Q: What does PBE0 give for a neutral Mg-on-Sr antisite in SrMg5Bi4 [P-3m1] (40-atom cell)?
A: The calculated max. energy gap near EF is 0.828 eV and the calculated energy gap between occupied and unoccupied states is 0.828 eV.

Task: estimate the r²SCAN result for monoclinic Mg₄Zn₁₂S₄Te₁₁I [Cm, no. 8] (remark: doubtful).
Answer: calculated max. energy gap near EF 0.886 eV

Q: What does HSE give for cobalt replacing silver (Co_Ag) in rhombohedral AgNCO [R3̄, no. 148] (8.33% Co-doped)?
A: The calculated max. energy gap near EF is 2.855 eV, the calculated energy gap between occupied and unoccupied states is 2.855 eV, the net spin magnetization integrated over the cell is 2 Bohr magnetons and the maximum spin magnetic moment on a single atom is 1.926 Bohr magnetons.

Q: What does HSE give for ruthenium replacing tin (Ru_Sn) in tetragonal Sn₆SiO₈ [I4̄m2, no. 119] (1 in every 12 substituted)?
A: The calculated max. energy gap near EF is 1.318 eV and the calculated energy gap between occupied and unoccupied states is 1.318 eV.

Q: What does DSH give for KBiSTe [R3m]?
A: The calculated max. energy gap near EF is 2.144 eV and the calculated energy gap between occupied and unoccupied states is 2.144 eV.

Task: estimate the HSE result for NiTa2O6 [P42/mnm].
Answer: calculated max. energy gap near EF 4.197 eV, calculated energy gap between occupied and unoccupied states 4.197 eV and maximum spin magnetic moment on a single atom 1.727 Bohr magnetons
Experimentally, it has an ordered moment of 1.6 μB (for Ni, 1.5 K, neutron powder diffraction).

Task: estimate the r²SCAN result for cesium replacing rubidium (Cs_Rb) in tetragonal Rb₂NiBr₅ [I4mm, no. 107] (1 in every 8 substituted).
Answer: calculated max. energy gap near EF 0.549 eV and calculated energy gap between occupied and unoccupied states 0.549 eV

Task: estimate the r2SCAN+D3(BJ) result for a neutral nitrogen-site vacancy (V_N) (site 6 of 6) in monoclinic Sc₃In₂AlN₆ [Pm, no. 6] (periodic cell with 48 atoms).
Answer: calculated max. energy gap near EF 0.717 eV and calculated energy gap between occupied and unoccupied states 0.000 eV

Task: estimate the GGA-PBEsol result for tetragonal ScGeNbO₆ [P4₂nm, no. 102].
Answer: calculated max. energy gap near EF 2.033 eV and calculated energy gap between occupied and unoccupied states 2.033 eV

Task: estimate the TASK result for monoclinic Cd₃PI₃ [Pm, no. 6].
Answer: calculated max. energy gap near EF 2.639 eV and calculated energy gap between occupied and unoccupied states 2.639 eV

Q: What does r2SCAN+rVV10 give for cubic Fr₂NaTlCl₆ [Fm3̄m, no. 225] (remark: doubtful)?
A: The calculated max. energy gap near EF is 2.912 eV.

Task: estimate the HSE result for monoclinic SnGe₅Te₆ [Cm, no. 8].
Answer: calculated max. energy gap near EF 0.744 eV and calculated energy gap between occupied and unoccupied states 0.744 eV

Q: What does evGW0@PBEsol give for triclinic W₂CrTeO₁₂ [P1, no. 1]?
A: The calculated max. energy gap near EF is 4.260 eV and the calculated energy gap between occupied and unoccupied states is 4.260 eV.

Task: estimate the HSE result for a neutral bromine-site vacancy (V_Br) (3-fold site) in tetragonal Cs₂ThBr₅I [I4mm, no. 107] (periodic cell with 36 atoms).
Answer: calculated max. energy gap near EF 3.528 eV, calculated energy gap between occupied and unoccupied states 1.334 eV, net spin magnetization integrated over the cell 1 Bohr magnetons and maximum spin magnetic moment on a single atom 0.320 Bohr magnetons

Task: estimate the HISS result for trigonal In₃GaAl₄P₈ [P3m1, no. 156].
Answer: calculated max. energy gap near EF 2.008 eV and calculated energy gap between occupied and unoccupied states 2.008 eV

Q: What does optPBE-vdW give for a neutral lithium-site vacancy (V_Li) in rhombohedral RbLi₂YCl₆ [R3̄, no. 148] (periodic cell with 40 atoms)?
A: The calculated max. energy gap near EF is 5.237 eV and the calculated energy gap between occupied and unoccupied states is 0.000 eV.

Q: What does BLYP give for Mg substituting for In in CaInGaF6 [P312] (25% Mg)?
A: The calculated max. energy gap near EF is 2.578 eV and the calculated energy gap between occupied and unoccupied states is 0.257 eV.

Task: estimate the r²SCAN result for As substituting for Bi in NaMnBi [P4/nmm] (1 in 8).
Answer: calculated max. energy gap near EF 0.745 eV and calculated energy gap between occupied and unoccupied states 0.745 eV

Task: estimate the GFN1-xTB (tight binding) result for orthorhombic GeSi₇ [Pmma, no. 51].
Answer: calculated max. energy gap near EF 0.466 eV and calculated energy gap between occupied and unoccupied states 0.466 eV

Task: estimate the AK13 result for monoclinic Ba₂TaN₃ [C2/c, no. 15].
Answer: calculated max. energy gap near EF 2.985 eV and calculated energy gap between occupied and unoccupied states 2.985 eV

Task: estimate the DD-r2SCANH result for orthorhombic Cs₂AuSb [Cmcm, no. 63].
Answer: calculated max. energy gap near EF 1.983 eV and calculated energy gap between occupied and unoccupied states 1.983 eV

Task: estimate the DD-r2SCANH result for Ca substituting for Ag in FrAg2CuSe2 [C2/m] (1 in 8).
Answer: calculated max. energy gap near EF 1.943 eV, net spin magnetization integrated over the cell 1 Bohr magnetons and maximum spin magnetic moment on a single atom 0.085 Bohr magnetons

Q: What does MS-PBEl give for neutral cadmium on the zinc site (Cd_Zn) (site 1 of 2) in orthorhombic CdZn₂Te₃ [C222₁, no. 20] (periodic cell with 24 atoms)?
A: The calculated max. energy gap near EF is 1.178 eV and the calculated energy gap between occupied and unoccupied states is 1.178 eV.

Q: What does evGW@r2SCAN give for trigonal LiTl₂GaF₆ [P3̄m1, no. 164]?
A: The calculated max. energy gap near EF is 8.860 eV and the calculated energy gap between occupied and unoccupied states is 8.860 eV.